Calculated properties

non-SCC DFTB (tight binding) run on SiO2 in Ima2, +0.75% uniaxial strain along [100] finished: V/N = 17 Å³/atom [lab value: unstrained SiO2 (P3221): volume 13.03 Å³/atom (diffraction)]
PBEsol run on ordered SrZr₀.₅Hf₀.₅O₃ in I4/m, tetragonal finished: V/N = 14 Å³/atom
SevenNet-0+D3(BJ) (machine-learned potential) run on I2 Te1 in P4₂/mnm, tetragonal (remark: doubtful: it relaxed to a cell whose proportions differ from the given one's by over 8%) finished: V/N = 40 Å³/atom
MACE-MPA-0 (machine-learned potential) run on GeSi2O6 in C2, +1.2% uniaxial strain along [001] finished: V/N = 14 Å³/atom
MACE-MPA-0 (machine-learned potential) run on GeSi3 in Cmcm finished: V/N = 21 Å³/atom
PBE+D3 run on Cu3PAs in P-6m2 finished: V/N = 17 Å³/atom
MACE-MPA-0 (machine-learned potential) run on K1 O6 Sn2 Y1 in Amm2, orthorhombic, input geometry with Cm symmetry finished: V/N = 14 Å³/atom
vdW-DF2 run on Ga2 Li1 Ni1 in Fm3̄m, cubic finished: V/N = 15 Å³/atom
LDA run on Nb6 Zn7 in R3̄m, rhombohedral, -3% equibiaxial strain in (0001) finished: V/N = 14 Å³/atom
PET-MAD-S 1.6 (machine-learned potential) run on N2 Nb1 Ru1 in P4/mmm, tetragonal finished: V/N = 10 Å³/atom
PET-OMAD-S (machine-learned potential) run on Al1 Ga3 In2 P6 in Cm, monoclinic, +3% uniaxial deformation along [010] finished: V/N = 22 Å³/atom
PET-OMAD-S (machine-learned potential) run on B20 RuSi finished: V/N = 13 Å³/atom